- NaPd3 (space group I4/mmm, tetragonal), (001) plane strained biaxially by +3%: PBEsol strain perpendicular to the (001) plane -4.189 %
- InI (space group Cmcm): HSE06@PBE calculated smallest direct gap 1.765 eV
- GaVCGe (space group R3m, rhombohedral): PET-OMat-S (machine-learned potential) ΔEf 0.45 eV per atom
- InBAsSb (space group Pmm2, orthorhombic), under 3 GPa: PBEsol density of states within about 0.2 eV of the Fermi energy 0.345 states/eV per atom, mean Fermi speed 7.484 10⁵ m/s
- HgBe2S2Se (space group Imm2, orthorhombic): PW91 hole effective mass (harmonic mean over directions) 0.731 m_e
- Al2NP (space group R3m, rhombohedral), (0001) plane strained biaxially by +1.2%: vdW-DF-cx V/N 15.6 Å3/atom
- ZrS3 (space group P21/m, monoclinic): GW (G₀W₀@PBE) calculated bandgap energy 1.92 eV; vs experimental value: optical gap = 2.08 eV (ZrSe3 type, single crystal, indirect exciton gap, E perpendicular to b, optical absorption)
- Sc2Ni2N3Cl3 (space group P-6m2, hexagonal): PBE (remark: doubtful) density of states within about 0.2 eV of the Fermi energy 0.323 states/eV per atom, degree of spin polarisation around EF 0.54 %, largest single-site spin moment (m_max) 1.058 μB
- Ta2O5 (space group Pmm2), at 10 GPa: LDA length of lattice vector a 3.759 Å, lattice parameter b 7.107 Å, length of lattice vector c 6.111 Å, density ρ 8.990 g/cc, avg. NN distance rNN 1.907 Å, minimum distance from O to its nearest neighbors 1.893 Å; vs experimental value: Ta2O5 (phase not stated) at ambient pressure: density = 8.2 g/cm³ (given as specific gravity)
- BaSrZr2O6 (space group Amm2): PBEsol ΔEf -3.35 eV per atom
- zinc-blende SiGe: PBE calculated smallest direct gap 1.305 eV
- In2SeS, 2D form, biaxial in-plane strain ε = +2.4%: r2SCAN avg. NN distance rNN 2.614 Å, out-of-plane distance between the outermost atoms 5.129 Å, minimum distance from S to its nearest neighbors 2.573 Å, maximum first-shell S–neighbour separation r_max 2.573 Å
- WMoS2Te2 (space group P-6m2), +2.25% shear strain between [11-20] and [0001]: r2SCAN+rVV10 calculated bandgap energy 0.00 eV
- Mn2AlP3 (space group P-6m2, hexagonal), under 9 GPa: LDA density of states within about 0.2 eV of the Fermi energy 0.765 states/eV per atom
- Ga3NSe3 (space group P-62m): PBE+D3(BJ) V/N 28.0 Å3/atom
- Re3B (space group Cmcm, orthorhombic), -1.5% strain applied along the [100] axis: PBEsol maximum first-shell B–neighbour separation r_max 2.229 Å, average strain perpendicular to the loading direction 0.501 %
- PtZn3Se3Te (space group P4/mmm, tetragonal): PW91 (remark: doubtful: it includes the strain energy of another functional's geometry) ΔEf -0.27 eV per atom
- CrHfCN (space group Cm, monoclinic): r2SCAN calculated bandgap energy 0.00 eV
- Ga2TeSe (space group R3m, rhombohedral), under 2 GPa: PBE+D3(BJ) ΔV/V -5.589 %
- Se (space group C2/m, monoclinic): PBEsol+D3(BJ) V/N 21.0 Å3/atom; vs experimental value: Se (P21/c): volume = 29.25 Å³/atom (150 K, diffraction)
- PrBiTe2Cl2 (space group P4mm, tetragonal), +0.5% strain applied along the [110] axis: MACE-MPA-0+D3(BJ) (machine-learned potential) V/N 27.9 Å3/atom
- WMoAl10 (space group P312), +2% uniaxial strain along [11-20]: PBEsol calculated bandgap energy 0.00 eV
- NaBiRu2O6 (space group R3): WC (remark: doubtful: it includes the strain energy of another functional's geometry) relative energy vs. the P4mm polymorph -45.43 meV per atom
- half-Heusler MgAuSn: PBE+D3(BJ) density of states within about 0.2 eV of the Fermi energy 0.325 states/eV per atom, mean Fermi speed 10.58 10⁵ m/s
- LaLuO3 (space group P3m1, trigonal), +1.6% strain applied along the [0001] axis: HSE06@PBE calculated smallest direct gap 6.021 eV; vs experimental value: unstrained LaLuO3 (perovskite, Pnma): optical gap = 5.6 eV
- SnGe7Se8 (space group Cm, monoclinic), (001) plane strained biaxially by +0.8%: GLLB-SC (remark: doubtful) me* 0.27 m_e
- ZrNb5C6 (space group C2/m): PW91 density of states within about 0.4 eV of the Fermi energy 0.360 states/eV per atom
- wurtzite GaP, +1.5% biaxial (0001) strain at constant perpendicular cell length: TASK calculated bandgap energy 1.98 eV; vs experimental value: GaP (P63mc): band gap = 2.19 eV (nanostructure, film, 10 K, photoluminescence excitation)
- InGaSb2 (space group P3m1), +3% shear strain between [11-20] and [1-100]: LDA (remark: without LO-TO splitting) maximum zone-center phonon frequency (no LO-TO splitting) 215 cm⁻¹
- PbGeSbAs (space group R3m, rhombohedral): rev-vdW-DF2 ΔEf 0.11 eV per atom
- InAlO3 (space group R3m, rhombohedral): PBEsol (remark: without LO-TO splitting) maximum zone-center phonon frequency (no LO-TO splitting) 648 cm⁻¹
- InBNSb (space group P3m1, trigonal), (11-20) plane strained biaxially by +0.75%: PBE (remark: doubtful) mean Fermi speed 3.584 10⁵ m/s